Simulation summary

Cs2RbAlF6 (space group Fm-3m) by r2SCAN => high-frequency relative permittivity 2.18, minimum optical phonon frequency at q = 0 64 cm⁻¹, top of the phonon spectrum at Γ with the LO–TO correction applied 620 cm⁻¹
Ba2ZrN2Cl2 (space group I4/mmm, No. 139) by r2SCAN => high-frequency relative permittivity 5.78
Pb3Sb2Te6 (space group P2/m, No. 10) by r2SCAN => high-frequency relative permittivity 22.68
Ba3ZnO4 (space group R3m, No. 160) by r2SCAN => high-frequency relative permittivity 3.76, minimum optical phonon frequency at q = 0 60 cm⁻¹, top of the phonon spectrum at Γ with the LO–TO correction applied 542 cm⁻¹, mean polar phonon frequency 153 cm⁻¹
SrB2C2 (space group I4/mcm, No. 140) by r2SCAN => high-frequency relative permittivity 11.70
MgZrO3 (space group R3c, No. 161) by r2SCAN => high-frequency relative permittivity 4.02, minimum optical phonon frequency at q = 0 199 cm⁻¹, top of the phonon spectrum at Γ with the LO–TO correction applied 756 cm⁻¹
TbBiNb2O8 (space group C2, No. 5) by r2SCAN => high-frequency relative permittivity 5.28, minimum optical phonon frequency at q = 0 86 cm⁻¹, top of the phonon spectrum at Γ with the LO–TO correction applied 821 cm⁻¹, mean polar phonon frequency 128 cm⁻¹
KYHgTe3 (space group Cmcm, No. 63) by r2SCAN => high-frequency relative permittivity 7.22
LiBiSe2 (space group R-3m, No. 166) by r2SCAN => high-frequency relative permittivity 10.73
TlHCO2 (space group C2/c, No. 15) by r2SCAN => high-frequency relative permittivity 3.10, minimum optical phonon frequency at q = 0 -27 cm⁻¹, top of the phonon spectrum at Γ with the LO–TO correction applied 2870 cm⁻¹
Na3Al3(BO3)4 (space group I-43d, No. 220) by r2SCAN => high-frequency relative permittivity 2.11, min. optical phonon freq. 56 cm⁻¹, top of the phonon spectrum at Γ with the LO–TO correction applied 1420 cm⁻¹, reciprocal effective permittivity for polarons (1/ε∞ − 1/ε0) 0.265
Hf3F11 (space group C2, No. 5) by r2SCAN => high-frequency relative permittivity 3.26, min. optical phonon freq. 31 cm⁻¹, top of the phonon spectrum at Γ with the LO–TO correction applied 681 cm⁻¹, max. principal BEC of Hf 5.97 e, maximum refractive index n over all polarization directions 1.89
GeIBr (space group Pnma) by r2SCAN => high-frequency relative permittivity 5.89
SnO2 (space group C2/m, No. 12) by r2SCAN => high-frequency relative permittivity 3.90 [experiment: SnO2 (P42/mnm): electronic permittivity 4.05 (average over crystal directions)]
NaBiO2 (space group C2/c, No. 15) by r2SCAN => high-frequency relative permittivity 4.76, minimum optical phonon frequency at q = 0 75 cm⁻¹, top of the phonon spectrum at Γ with the LO–TO correction applied 590 cm⁻¹, mean polar phonon frequency 165 cm⁻¹
LiCdInO3 (space group C2/c) by r2SCAN => high-frequency relative permittivity 4.53, min. optical phonon freq. 111 cm⁻¹, top of the phonon spectrum at Γ with the LO–TO correction applied 592 cm⁻¹, frequency of Li vibrating in phase with its periodic images 285 cm⁻¹
Rb4WO5 (space group C2, No. 5) by r2SCAN => high-frequency relative permittivity 2.87, minimum optical phonon frequency at q = 0 60 cm⁻¹, top of the phonon spectrum at Γ with the LO–TO correction applied 831 cm⁻¹
PbBrCl (space group P4/nmm, No. 129) by r2SCAN => high-frequency relative permittivity 4.72
LiTl2LaCl6 (space group Fm-3m, No. 225) by r2SCAN => high-frequency relative permittivity 3.44
BaPbHf2O6 (space group Fm-3m, No. 225) by HSE06 => high-frequency relative permittivity 4.87, minimum optical phonon frequency at q = 0 -126 cm⁻¹, top of the phonon spectrum at Γ with the LO–TO correction applied 842 cm⁻¹
Sc2(SCN)4S (space group C2/m, No. 12) by LDA => high-frequency relative permittivity 5.72, minimum optical phonon frequency at q = 0 21 cm⁻¹, top of the phonon spectrum at Γ with the LO–TO correction applied 2175 cm⁻¹, total bandwidth of hyperbolic dispersion 251 cm⁻¹, ω_min of the polar optical modes 21 cm⁻¹
chalcopyrite ZnSnP2 by r2SCAN => high-frequency relative permittivity 10.56, minimum optical phonon frequency at q = 0 86 cm⁻¹, top of the phonon spectrum at Γ with the LO–TO correction applied 360 cm⁻¹ [experiment: electronic permittivity 8.08 (chalcopyrite, 300 K)]
Tl2InTaTe4 (space group I-42m, No. 121) by r2SCAN => high-frequency relative permittivity 9.96
LiF (space group P63/mmc) by r2SCAN => high-frequency relative permittivity 1.99, min. optical phonon freq. -12 cm⁻¹, top of the phonon spectrum at Γ with the LO–TO correction applied 660 cm⁻¹, reciprocal effective permittivity for polarons (1/ε∞ − 1/ε0) 0.395 [experiment: LiF (Fm-3m): electronic permittivity 1.96]